Computed values

1. RuNiAl2 in P4/mmm, +3.6% uniaxial strain along [001], other dimensions held: GGA-PBE calculated Eg 0.00 eV
2. monoclinic CdMg2O6Zn3 in Cm, uniaxial strain ε = -2.25% along [001]: r2SCAN meta-GGA lattice parameter a 12.10 Å, b-axis length 3.328 Å, c lattice constant 7.614 Å, volumetric mass density 5.058 g/cc, average nearest-neighbor distance 1.979 Å, shortest Cd nearest-neighbour distance 2.153 Å
3. hexagonal FeLa2P2Se in P-6m2: GGA-PBEsol cell volume per atom 29.8 A^3/atom
4. Hf2ZrNbO8 in Pmm2: AM05 (remark: doubtful) density of electronic states g(E) within roughly 0.4 eV on either side of the Fermi level 0.253 states/eV per atom
5. GaAlN2 in R3m, at 1.5 GPa: CHGNet 0.3.0+D3(BJ) (machine-learned potential) cell volume per atom 10.9 A^3/atom
6. orthorhombic O4SiSn in Cmmm, -0.5% isotropic strain within the (010) plane: GGA-PBE calculated Eg 2.23 eV
7. B2 cobalt aluminide, uniaxial strain ε = +1.5% along [001]: r2SCAN meta-GGA density of electronic states g(E) within roughly 0.2 eV on either side of the Fermi level 0.365 states/eV per atom
8. monoclinic Ge7Si5 in Cm: PET-OMat-S (machine-learned potential) frequency of the lowest Γ-point optical mode (negative values denote imaginary frequencies) 65.58 1/cm
9. orthorhombic titanium orthosilicate in Cmmm, uniaxial strain ε = +4.5% along [001]: GGA-PBEsol lattice parameter a 6.119 Å, b-axis length 6.245 Å, c lattice constant 2.911 Å, volumetric mass density 4.179 g/cc, average nearest-neighbor distance 1.830 Å, shortest O nearest-neighbour distance 1.776 Å
10. trigonal Bi3GeS7Sb in P3m1: rVV10 electron effective mass 0.23 m_0
11. Ni3Ag2CuSn2 in Pmm2: r2SCAN meta-GGA density of electronic states g(E) within roughly 0.2 eV on either side of the Fermi level 0.492 states/eV per atom
12. GeSb2Se4, sheet: rev-vdW-DF2 (remark: doubtful) conduction band minimum below the vacuum level 5.74 eV
13. wurtzite indium(III) arsenide: DFT-LDA (remark: doubtful) modulus of rigidity (Hill average) 26.38 GPa, Hill-averaged Young's modulus 68.93 GPa, C11 97.07 GPa, C12 46.63 GPa, C13 32.77 GPa, C33 116.3 GPa; vs measured: InAs (F-43m): shear modulus 28 GPa, Young's modulus 74 GPa
14. tetragonal Fe6GeSi in P4/mmm: PW91 total magnetic moment per atom 1.57 Bohr magnetons per atom
15. BrF3 in Cmc21: PBE+D3(BJ) cell volume per atom 17.0 A^3/atom; vs measured: volume 16.07 Å³/atom (diffraction)
16. niobium diselenide, sheet: GFN1-xTB (tight binding) (remark: without LO-TO splitting) top zone-centre optical mode 266 1/cm
17. cubic cesium tin tribromide, +1.2% isotropic strain within the (111) plane: GGA-PBEsol cell volume per atom 38.4 A^3/atom
18. trigonal ReSe4V in P-3m1, at a pressure of 0.5 GPa: rev-vdW-DF2 cell volume per atom 19.6 A^3/atom
19. Sc5Ni4Ge2Si4 in Immm: GGA-PBE cell volume per atom 15.7 A^3/atom
20. monoclinic Co2FeTe4 in C2/m, at a pressure of 10 GPa: WC density of electronic states g(E) within roughly 0.2 eV on either side of the Fermi level 0.671 states/eV per atom, degree of spin polarisation around EF 0.29 %, largest on-site spin moment 0.455 μB
21. BaSr2Ti2SnO9 in P3m1, +2% biaxial strain in the (11-20) plane: GGA-PBE (remark: doubtful) electron effective mass 1.39 m_0
22. monoclinic C6Si2Ta7W in Cm: MACE-MPA-0 (machine-learned potential) (remark: without LO-TO splitting) top zone-centre optical mode 615 1/cm
23. cubic germanium(IV) nitride in I-43d: MS2 (remark: doubtful: it includes the strain energy of another functional's geometry) structural energy difference relative to the P31c form 52.12 meV atom⁻¹
24. Sn2Te3Se in R-3m: r2SCAN meta-GGA E_form -0.19 eV/atom